| crystal | symmetry | case | method | remark | result | experimental value |
|---|---|---|---|---|---|---|
| YAl₃Ga₂N₆ | #156 | - | PBEsol | - | density 5.644 g/cm³; mean distance to the nearest neighbour 2.104 Å; lattice constant a 3.012 Å; lattice constant c 14.73 Å; mean distance from the Al site to its 6 nearest neighbours 2.078 Å | - |
| tellurium-I | - | - | PBE+D3(BJ) | without LO-TO splitting | highest zone-center phonon 127 cm⁻¹ | highest zone-centre phonon 142 cm⁻¹ (Raman) |
| calcium hydride fluoride | #216 | - | PBE | - | formation energy -2.2 eV per atom | - |
| hafnia | #137 | under 12 GPa pressure | LDA | - | change in volume -4.630 % | - |
| WMoS2Se2 | P3m1 | - | PBE+D3(BJ) | - | lattice constant a 3.214 Å; lattice constant c 12.44 Å; density 7.489 g/cm³; mean distance to the nearest neighbour 2.448 Å; shortest distance from W to its first shell of neighbours 2.413 Å; longest distance from W to its first shell of neighbours 2.531 Å | - |
| Ag2InSn | P-6m2 | +0.75% uniaxial strain along [0001] | PBE | - | density of states within about 0.2 eV of the Fermi level 0.396 states/eV per atom; energy relative to the unstrained cell 0.198 meV/atom; uniaxial stress, positive in tension 0.571 GPa | - |
| Pd₂In₃ | #164 | - | PET-MAD-S 1.6 (machine-learned potential) | - | volume 20 Å³ per atom | - |
| BaCd₂P₂ | #164 | - | HSE06 | - | calculated band gap 1.2 eV | band gap 1.46 eV (powder, photoluminescence) |
| Ta₅NbC₆ | #47 | biaxially strained by -0.75% in the (001) plane | PBEsol | - | lattice constant a 3.116 Å; lattice constant b 4.410 Å; lattice constant c 9.462 Å; density 13.66 g/cm³; mean distance to the nearest neighbour 2.205 Å; shortest distance from Ta to its first shell of neighbours 2.205 Å | - |
| ZrNbN₂ | #123 | uniaxial [100] strain of +1.5% | PW91 | - | calculated band gap 0.0 eV | - |
| BiInSb₂Te₆ | #8 | uniaxial [010] strain of +2% | PBE+D3(BJ) | - | lattice constant a 19.97 Å; lattice constant b 4.396 Å; lattice constant c 7.337 Å; density 6.946 g/cm³; mean distance to the nearest neighbour 3.009 Å; shortest distance from Sb to its first shell of neighbours 2.940 Å | - |
| InAlAsBi | #156 | - | MACE-MPA-0 (machine-learned potential) | - | lowest optical phonon at the zone centre (negative if imaginary) 39.20 cm⁻¹ | - |
| In₃GaP₄ | #217 | - | LDA | - | density 5.925 g/cm³; mean distance to the nearest neighbour 2.510 Å; lattice constant a 6.706 Å; mean distance from the P site to its 2 nearest neighbours 2.562 Å | - |
| Ga7As3Sb4 | Cm | - | PET-OMAD-S (machine-learned potential) | - | elastic Debye temperature 265.5 K | - |
| RuO2 | I41/amd | - | LAK | - | calculated band gap 0.0 eV | RuO2 (phase not stated): band gap 0 eV (metallic, no gap) |
| CeZr | #166 | biaxially strained by +0.5% in the (0001) plane | PBEsol | - | volume 24 Å³ per atom | - |